Computed values

Calculations on Mn3W2Si in P63/mmc (spin polarization neglected) with r²SCAN yield a computed band gap of 0.00 eV.

Calculations on PtZrS4 in C2/m ((100)-plane biaxial strain: +1.5%) with HSE06@PBE yield a computed smallest valence-to-conduction band gap at the same k-point of 1.563 eV.

With GGA-PBE, we obtain for SnCSi in Cm an E_f of 0.42 eV per atom.

Calculations on AlGaMgO4 in Imma ((001)-plane biaxial strain: -1.5%) with GGA-PBEsol yield a longest center-to-vertex distance in the Al coordination polyhedron of 1.934 Å and a lattice strain perpendicular to the (001) planes of 1.755 %.

With r²SCAN, we obtain for InB2P3 in P3m1 a near-Fermi-level density of states (DOS, window half-width ≈ 0.2 eV) of 0.202 states/eV per atom.

With r²SCAN, we obtain for VNiLi2F7 in Imma a maximum local spin moment of 1.870 μB.

Calculations on AlMoCo2 in Fm-3m with PET-OMat-S (machine-learned potential) yield a bulk modulus of 179 GPa.

Calculations on Nb2TaZr2N5 in Imm2 (uniaxially strained by +1% along [100]) with r²SCAN yield a lattice constant a of 3.193 Å, a b-axis lattice constant of 4.453 Å, a unit-cell edge length c of 15.86 Å, a crystallographic density D_x of 9.116 g/cm3, a mean distance to the closest neighbouring atom of 2.217 Å and a min. N–1NN distance of 2.180 Å.

With GGA-PBE, we obtain for Cu2SSe in P-6m2 (at 9 GPa) a lattice constant a of 3.822 Å, a unit-cell edge length c of 16.37 Å, a crystallographic density D_x of 5.727 g/cm3, a mean distance to the closest neighbouring atom of 2.246 Å, a min. Cu–1NN distance of 2.207 Å and a longest center-to-vertex distance in the Cu coordination polyhedron of 2.387 Å.

Calculations on HfSr2GeO6 in Fm-3m with GGA-PBEsol yield an E_f of -2.97 eV per atom.

Calculations on NiCoSrBaO5 in Pmmm (at 6 GPa) with GGA-PBE yield a lattice constant a of 3.715 Å, a b-axis lattice constant of 5.482 Å, a unit-cell edge length c of 5.511 Å, a crystallographic density D_x of 6.252 g/cm3, a mean distance to the closest neighbouring atom of 2.040 Å and a min. Ba–1NN distance of 2.727 Å.

In the lab, TiPbO3 (P4mm) shows a volume of 12.63 Å³/atom (diffraction). With r2SCAN+SOC, we obtain for TiPbO3 in P4mm an atomic volume of 13.0 A^3/atom.

With HSE, we obtain for SnFCl in P4/nmm a computed band gap of 3.27 eV.

With SevenNet-0+D3(BJ) (machine-learned potential), we obtain for GaInBi2O6 in P-6m2 a bulk modulus of 143 GPa.

Calculations on TiCa2GeN4 in I-4 ((001)-plane biaxial strain: -1%) with PET-OMat-S+D3(BJ) (machine-learned potential) yield an atomic volume of 13.8 A^3/atom.

In experiments on unstrained InSbSe3 (Pnma), the band gap is 0.92 eV (optical measurement). With DFT-LDA, we obtain for InSbSe3 in R3m ((0001)-plane biaxial strain: +1.5%) a computed smallest valence-to-conduction band gap at the same k-point of 0.613 eV.

Calculations on zinc-blende HfC (+3% strain along [001], no Poisson relaxation) with GGA-PBEsol (remark: doubtful: the gap is so narrow that the bands may be inverted) yield a directionally averaged hole effective mass (harmonic mean) of 0.758 m_e.

With r²SCAN, we obtain for SnCoLa2O6 in Fm-3m (at 10 GPa) a magnetization M of 0.29 μ_B/atom.

Calculations on Mo3Ru3P2 in Pm with PET-MAD-S 1.6 (machine-learned potential) yield an E_f of -0.17 eV per atom.

In the lab, BaTiO3 (P4mm) shows a highest zone-centre phonon of 515 cm⁻¹ (single crystal, Raman). Calculations on cubic BaTiO3 in Pm-3m with GGA-PBEsol (remark: without LO-TO splitting) yield a highest phonon wavenumber at q = 0 (without LO–TO splitting) of 464 cm^-1.

In the lab, SiC (P63mc) shows a volume of 10.34 Å³/atom (diffraction). Calculations on 2H-SiC (wurtzite-type initial configuration) with non-SCC DFTB (tight binding) yield an atomic volume of 10.6 A^3/atom.

With PBE0@PBE, we obtain for W4S7Se in Pm (+1% uniaxial strain along [010]) a computed band gap of 1.98 eV.

Calculations on CdMgS2 in R-3m with PBE+SOC yield an electron band mass of 0.29 m_e.

With PBE0@PBE, we obtain for an isolated sheet of Sb2SeTe2 (uniaxial Δa/a_0 = +1.5% at fixed transverse dimensions, with a the shortest lattice vector) (remark: doubtful) an ionization potential of 5.57 eV.